Simulation summary

SrPtIn3 (I4mm); r²SCAN; calculated band gap: 0.00 eV
Sc2O3 (scandium oxide) (R-3c, No. 167); HSE06; calculated band gap: 6.03 eV [measured: Sc2O3 (cubic, Ia-3): band gap 6.0 eV]
NaZnP (P4/nmm, No. 129); r²SCAN; calculated band gap: 1.21 eV
FeBi2 (Pnnm, No. 58), spin polarization neglected; r²SCAN; calculated band gap: 0.00 eV
Li2PbO3 (lithium metaplumbate) (C2/c, No. 15); HSE06; calculated band gap: 2.40 eV
Ca2BiI (R-3m, No. 166); HSE06; calculated band gap: 1.58 eV
Ba3ZnNb2O9 (barium zinc niobate) (P-3m1, No. 164); HSE06; calculated band gap: 4.35 eV
LiLa2NbO6 (P2_1/c, No. 14); an optimally tuned hybrid with spin-orbit coupling; calculated band gap: 5.57 eV
marcasite-type osmium diphosphide; r²SCAN; calculated band gap: 0.90 eV [measured: band gap 1.13 eV (powder, 298 K, diffuse reflectance)]
Rb2SnF6 (rubidium hexafluorostannate) (P-3m1, No. 164); r²SCAN; calculated band gap: 6.50 eV
Ba2BiCl (R-3m); r²SCAN+rVV10; calculated band gap: 0.94 eV
Ba2TaN3 (C2/c, No. 15); r²SCAN+rVV10; calculated band gap: 2.33 eV
YOBr (yttrium oxybromide) (P4/nmm, No. 129); HSE06; calculated band gap: 5.69 eV
A15 Mo3Ir; r²SCAN; calculated band gap: 0.00 eV [measured: band gap 0 eV (a metal, no gap)]
Au2HfAl (Fm-3m, No. 225); r²SCAN; calculated band gap: 0.00 eV
KGaSi (P63/mmc); G0W0 with spin-orbit coupling; calculated band gap: 0.73 eV